Computed values

Calculations on GaCu$_{2}$Sr (C2/m) with PET-OMAD-S (machine-learned potential) (remark: without LO-TO splitting) yield a highest optical phonon frequency at Γ of 225 cm-1.

With DFT (r2SCAN), we obtain for ordered Hg$_{0.4}$Zn$_{0.6}$Se$_{0.8}$Te$_{0.2}$ (R3m) (remark: without LO-TO splitting) a highest optical phonon frequency at Γ of 229 cm-1.

With Stillinger-Weber (force field), we obtain for Zn3S2Te (P3m1) (remark: without LO-TO splitting) a highest optical phonon frequency at Γ of 445 cm-1.

With PET-OMAD-S (machine-learned potential), we obtain for ordered Ca$_{0.25}$Ba$_{0.75}$ (Fm$\bar{3}$m) (remark: without LO-TO splitting) a highest optical phonon frequency at Γ of 111 cm-1.

With PET-OMat-S (machine-learned potential), we obtain for ordered In$_{0.2}$Al$_{0.8}$P$_{0.4}$Sb$_{0.6}$ (R3m) (remark: without LO-TO splitting) a highest optical phonon frequency at Γ of 410 cm-1.

Calculations on Si$_{5}$C (P3m1) (at 6 GPa) with DFT-PBEsol (remark: without LO-TO splitting) yield a highest optical phonon frequency at Γ of 741 cm-1.

Calculations on GaNi$_{2}$Mo (P4/mmm) with MACE-MPA-0 (machine-learned potential) (remark: without LO-TO splitting) yield a highest optical phonon frequency at Γ of 229 cm-1.

Calculations on SnIrTe (P2$_{1}$/c) (biaxial ε$_{∥}$ = -1.5%, (001) plane) with DFT (r2SCAN) (remark: without LO-TO splitting) yield a highest optical phonon frequency at Γ of 230 cm-1.

Calculations on MgZrCo4 (F-43m) with DFT-PBEsol (remark: without LO-TO splitting) yield a highest optical phonon frequency at Γ of 344 cm-1.

Calculations on B2 AlPd (Pm$\bar{3}$m) with DFT (r2SCAN) (remark: without LO-TO splitting) yield a highest optical phonon frequency at Γ of 239 cm-1.

With hybrid DFT (HSE06), we obtain for TiS$_{2}$ (P4$_{2}$/mnm) (at 6 GPa) (remark: without LO-TO splitting) a highest optical phonon frequency at Γ of 446 cm-1.

Calculations on 2H-WSe2 (P63/mmc) (-3% uniaxial strain along [0001]) with rev-vdW-DF2 (remark: without LO-TO splitting) yield a highest optical phonon frequency at Γ of 302 cm-1. When unstrained WSe2 (P63/mmc) is measured, the highest zone-centre phonon is 310 cm⁻¹ (resonant Raman scattering).

Calculations on Ni$_{6}$Ru$_{3}$WMo$_{2}$ (C2/m) (biaxial ε$_{∥}$ = -1.2%, (001) plane) with PET-OMat-S (machine-learned potential) (remark: without LO-TO splitting) yield a highest optical phonon frequency at Γ of 260 cm-1.

With DFT-PBEsol, we obtain for ordered Cd$_{0.2}$Zn$_{0.8}$S$_{0.4}$Te$_{0.6}$ (R3m) (biaxial ε$_{∥}$ = -0.8%, (10$\bar{1}$0) plane) (remark: without LO-TO splitting) a highest optical phonon frequency at Γ of 323 cm-1.

Calculations on Mo$_{4}$VNb (Cmmm) with SevenNet-l3i5 (machine-learned potential) (remark: without LO-TO splitting) yield a highest optical phonon frequency at Γ of 226 cm-1.

Calculations on Hf$_{2}$Ti (Cmmm) with DFT (r2SCAN) (remark: without LO-TO splitting) yield a highest optical phonon frequency at Γ of 184 cm-1.

With hybrid DFT (HSE06), we obtain for InLu$_{2}$ (P6$_{3}$/mmc) (at the lattice parameters of Y$_{2}$In) (remark: without LO-TO splitting) a highest optical phonon frequency at Γ of 127 cm-1.

Calculations on CsBaAs (P4/nmm) with PET-OMAD-S (machine-learned potential) (remark: without LO-TO splitting) yield a highest optical phonon frequency at Γ of 124 cm-1.

With DFT-PBEsol, we obtain for SrRhAl4Si2 (P4/mmm) (remark: without LO-TO splitting) a highest optical phonon frequency at Γ of 428 cm-1.

Calculations on CO$_{2}$ (P4$_{2}$/mnm) (at 6 GPa) with rVV10 (remark: without LO-TO splitting) yield a highest optical phonon frequency at Γ of 2289 cm-1. In experiments on CO2 (alpha-CO2 (cubic), Pa-3), the highest zone-centre phonon is 2344 cm⁻¹ (film, 65 K, infrared transmission spectroscopy).

With DFT (LDA), we obtain for COS (R3m) (at 4.5 GPa) (remark: without LO-TO splitting) a highest optical phonon frequency at Γ of 2064 cm-1. As measured, COS (R3m) has a highest zone-centre phonon of 2004 cm⁻¹ (film, 65 K, infrared transmission at normal incidence).

Calculations on ordered In$_{0.5}$Al$_{0.5}$As$_{0.5}$Sb$_{0.5}$ (P3m1) with DFT-PBEsol (remark: without LO-TO splitting) yield a highest optical phonon frequency at Γ of 340 cm-1.

Calculations on Mo$_{2}$TiNbSi$_{4}$ (Pm) with PET-MAD-S 1.6 (machine-learned potential) (remark: doubtful: it relaxed to a cell whose proportions differ from the given one's by over 8%; without LO-TO splitting) yield a highest optical phonon frequency at Γ of 462 cm-1.

With rVV10, we obtain for SiSe2 (Ibam) (at 2 GPa) (remark: without LO-TO splitting) a highest optical phonon frequency at Γ of 473 cm-1. As measured, SiSe2 (bulk chain structure of edge-sharing tetrahedra, Ibam) at ambient pressure has a highest zone-centre phonon of 515 cm⁻¹ (Raman).